Computed values

When the Cl_S defect (site 1 of 3) in a sheet of TaWS3Se (1 in 18) is calculated with DFT (PBEsol) (remark: doubtful), the work function Φ is 5.49 eV.

When the In_W defect in WAl5 [P6_322] (1 in 8) is calculated with optB86b-vdW, the DOS within ~0.4 eV of EF is 0.288 states/eV per atom.

When the Hf_Zr defect (site 2 of 2) in Zr4GaN2S [P-6m2] (1 in 16) is calculated with HSE06 hybrid DFT, the DOS within ~0.4 eV of EF is 0.334 states/eV per atom.

When Rb2VCl3F [Immm] is calculated with r2SCAN meta-GGA (remark: not the ground state), the harmonic mean of the directional hole effective masses is 2.614 m₀ and the largest local magnetic moment (spin contribution) is 2.410 μ_B.

We ran HSE06 hybrid DFT on Yb4H4BrCl3 [I4mm] and found that its volume per atom is 18.7 Å³/atom.

We ran HSE06 hybrid DFT on Ag4SnSb [P4/mmm] (remark: doubtful: it includes the strain energy of another functional's geometry) and found that its E_form is 0.06 eV per atom.

When TaVW4 [P4/mmm] is calculated with HSE06 hybrid DFT, the theoretical Eg is 0.00 eV.

We ran r2SCAN meta-GGA on Ir2In3 [P-3m1] and found that its DOS within ~0.2 eV of EF is 0.575 states/eV per atom.

We ran r2SCAN meta-GGA on In2AlP3 [Cmc2_1] and found that its E_form is -0.48 eV per atom.

When Ag3Zn2F8 [C2/m] is calculated with r2SCAN meta-GGA, the DOS within ~0.4 eV of EF is 0.429 states/eV per atom.

When the (11-20) surface of V4AuSiC2 [P-6m2] (5.8 Å film) is calculated with DFT (PBEsol), the surface energy per unit area is 2.89 J/m².

When Rb4Mg4BiAs3 [I4mm] is calculated with PET-OMat-S (machine-learned potential), the volume per atom is 31.7 Å³/atom.

We ran r2SCAN meta-GGA on the Pd2Ag2Al(1 1 0) surface [I4/mmm] (6.1 Å film) (remark: doubtful) and found that its DOS within ~0.2 eV of EF is 0.255 states/eV per atom.

When Ti5Ru4Pd [P4/mmm] is calculated with PET-OMat-S (machine-learned potential), the elastic stiffness coefficient c44 is 77.88 GPa, the Poisson's ratio from the Hill-averaged bulk and shear moduli is 0.318, the longitudinal wave speed cL in a polycrystal is 5.930 km/s, the vt (polycrystal) is 3.062 km/s and the Debye temperature from elastic constants is 415.0 K.

In the lab, SmVO4 (I41/a) shows a = 5.109 Å (powder, X-ray diffraction). We ran DFT (PBEsol) on SmVO4 [I41/a] and found that its cell length a is 5.080 Å, its length of lattice vector c is 11.34 Å, its D_calc is 6.023 g/cm^3, its average nearest-neighbour interatomic distance is 1.836 Å and its minimum distance between any two atoms is 1.722 Å.

When the (100) surface of MgHgS2 [Pna21] (10.6 Å film) is calculated with HSE06 hybrid DFT, the theoretical minimum vertical band gap is 2.646 eV.

When a neutral Co vacancy (site 4 of 4) in Hf2Co12P7 [P-6] (42-atom cell) is calculated with r2SCAN meta-GGA, the DOS within ~0.4 eV of EF is 0.444 states/eV per atom, the spin polarization near EF is 7.25 %, the net magnetic moment of the simulation cell (spin only) is 10.6 μ_B and the largest local magnetic moment (spin contribution) is 1.300 μ_B.

When AlB2P2As [I-4m2] is calculated with PET-OMAD-S+D3(BJ) (machine-learned potential), the volume per atom is 14.6 Å³/atom.

As measured, WRh3 (P63/mmc) has a volume of 14.00 Å³/atom (diffraction). We ran r2SCAN meta-GGA on WRh3 [Pmmn] and found that its volume per atom is 14.1 Å³/atom.

When the S_As defect (site 1 of 3) in Ga3Al5As3Sb5 [Cm] (1 in 9) is calculated with r2SCAN meta-GGA (remark: doubtful: the k-mesh, or the interpolation on it, may be too coarse), the avg. dopant–NN distance (4 neighbors) is 2.554 Å and the change in average atomic volume is 0.186 %.

When PdAu4Al [Amm2] is calculated with HSE12s, the DOS within ~0.4 eV of EF is 0.278 states/eV per atom.

We ran r2SCAN meta-GGA on the N_O defect (next to 2 Ir) in Ba3CaIr2O9 [P-3m1] (11.1% N) and found that its cell length a is 5.843 Å, its length of lattice vector c is 7.139 Å, its avg. dopant–NN distance (2 neighbors) is 1.830 Å and its change in average atomic volume is -0.705 %.

When MnPd4Al5 [P4/mmm] is calculated with SevenNet-0 (machine-learned potential), the elastic stiffness coefficient c44 is 54.54 GPa, the Poisson's ratio from the Hill-averaged bulk and shear moduli is 0.394, the longitudinal wave speed cL in a polycrystal is 4.976 km/s, the vt (polycrystal) is 2.083 km/s and the Debye temperature from elastic constants is 288.9 K.

We ran HISS on a (100)-cut slab of CaNi2Ga2 (about 8 Å thick, with Sr for the outermost Ca) and found that its work function Φ is 3.62 eV.

We ran HSE12s on the ZrRhGa(10-10) surface [P-62m] (12.5 Å film) and found that its DOS within ~0.2 eV of EF is 0.505 states/eV per atom.

We ran HSE06 hybrid DFT on the Ba2Cu2BiS5(0 1 0) surface [C2/m] (4.0 Å film) (remark: doubtful: it includes the strain energy of another functional's geometry) and found that its surface energy per unit area is 0.35 J/m².

We ran HSE06 hybrid DFT on the ScIn2AlN4(11-20) surface [R3m] (6.3 Å film) and found that its CBM depth below vacuum is 4.38 eV.

As measured, Mg0.5Zn0.5O (alloy) has a band gap of 4.5 eV (film). We ran HSE06@PBE on MgZnO2 [P3m1] and found that its theoretical widest gap in the density of states around EF is 3.611 eV and its theoretical HOMO-LUMO gap is 3.611 eV.

We ran SCAN+rVV10 on Sc3Hf3MnSe2 [P-62m] and found that its theoretical Eg is 0.00 eV.

We ran DFT-LDA on the P_As defect in La4SnAsS2 [P2/m] (1 in 4) and found that its DOS within ~0.4 eV of EF is 0.334 states/eV per atom.

When the (100) surface of MgCdS2 [Pna21] (3.5 Å film) is calculated with HSEsol, the CBM depth below vacuum is 2.98 eV.

We ran r2SCAN meta-GGA on the W3Mo4(1 1 0) surface [C2/m] (12.9 Å film) and found that its surface energy per unit area is 3.35 J/m².